{"formula": "lithium hexafluoroantimonate", "sg": "R-3, no. 148", "xc": "r2SCAN+rVV10", "V/N [Å^3/atom]": 12}
{"formula": "NaTl7Sn8P8S32", "sg": "P1, no. 1", "xc": "HSEsol", "V/N [Å^3/atom]": 24}
{"formula": "BiCoO(AsO4)", "sg": "P-1, no. 2", "xc": "r2SCANh", "V/N [Å^3/atom]": 13}
{"formula": "Ti3NiZn2 intermetallic", "sg": "P-3m1, no. 164", "xc": "r2SCAN+rVV10", "V/N [Å^3/atom]": 15}
{"formula": "AgCoF6", "sg": "P-1", "xc": "r2SCAN+U", "V/N [Å^3/atom]": 13}
{"formula": "ThAg2", "sg": "P6/mmm", "xc": "r2SCAN+rVV10", "V/N [Å^3/atom]": 22, "measured": "volume 22.65 Å³/atom (diffraction)"}
{"formula": "Sb3AsSe6", "sg": "P2_1/m, no. 11", "xc": "HSE06+D3", "V/N [Å^3/atom]": 26}
{"formula": "FeB-type titanium monosilicide", "xc": "DFT-LDA", "V/N [Å^3/atom]": 14}
{"formula": "Hf16Ti16C32N", "sg": "Cm, no. 8", "case": "ISPIN = 1", "xc": "r2SCAN meta-GGA", "V/N [Å^3/atom]": 11}
{"formula": "arsenopyrite-type RuSbS", "xc": "r2SCAN meta-GGA", "V/N [Å^3/atom]": 18}
{"formula": "indium molybdenum telluride (InMo3Te3)", "sg": "P6_3/m, no. 176", "xc": "r2SCAN meta-GGA", "V/N [Å^3/atom]": 26}
{"formula": "Ti3Tc2Ga intermetallic", "sg": "P4/mmm, no. 123", "xc": "r2SCAN meta-GGA", "V/N [Å^3/atom]": 15}